Calculations on the (100) surface of In2Al3P5 (Imm2) (6.0 Å film) with PBE (remark: doubtful: it includes the strain energy of another functional's geometry) yield a surface energy of 0.8 J/m2.
Calculations on a neutral Sn-site vacancy in cubic Zr₃Sn (Fm-3m, #225) (32-atom host supercell, Zr-rich regime) with PET-OMat-S (machine-learned potential) yield a formation energy of 2.5 eV.
Calculations on α-cristobalite silica with HSEsol yield a calculated smallest direct gap of 7.565 eV. Measurements on SiO2 (P42/mnm) find an optical gap of 8.75 eV (single crystal, 290 K, optical absorption threshold).
With PBE, we obtain for CoPt2Cu (Pmmm) a density of states within about 0.4 eV of the Fermi level of 0.963 states/eV per atom, a spin polarisation near the Fermi level of -50.02 % and a largest spin moment on one atom of 2.002 μB.
Calculations on substitutional Sn on the Cd site in orthorhombic MgCdZn₂O₄ (Amm2, #38) (1-in-4 replacement) with r2SCAN yield a substitution energy of 0.0 eV.
Calculations on the (110) surface of chalcopyrite CdGeAs2 (I-42d) (4.2 Å film) with PW91 (remark: doubtful: it includes the strain energy of another functional's geometry) yield a surface energy of 0.4 J/m2.
With PET-OMat-S (machine-learned potential), we obtain for an orthorhombic Na₄AgCl₅(100) slab (Immm, #71) (8.0 Å slab) a surface energy of 0.3 J/m2.
Calculations on a 2D form of rhombohedral YSbI₆ (R3, #146) (1 monolayer) with r2SCAN+D3(BJ) yield an ionization potential of 6.5 eV.
With PBE+D3, we obtain for a sheet of Al3BN4 an ionization potential of 5.3 eV.
With PBEsol, we obtain for tetragonal HfZrSiGeO₈ (I-4, #82) a shear modulus (Hill average) of 97.32 GPa, a Young's modulus (Hill average) of 256.7 GPa, an elastic constant C11 of 421.1 GPa, an elastic constant C12 of 193.4 GPa, an elastic constant C13 of 146.9 GPa and an elastic constant C33 of 336.5 GPa.
With PBE+D3, we obtain for a monoclinic CdHgZn₂S₄(010) slab (Cm, #8) (5.9 Å slab) an ionization potential of 6.0 eV.
With revPBE, we obtain for a neutral Zr vacancy in ZrSiS (P4/nmm) (24-atom cell, from the pure elements) (remark: doubtful: it includes the strain energy of another functional's geometry) a formation energy of 4.2 eV.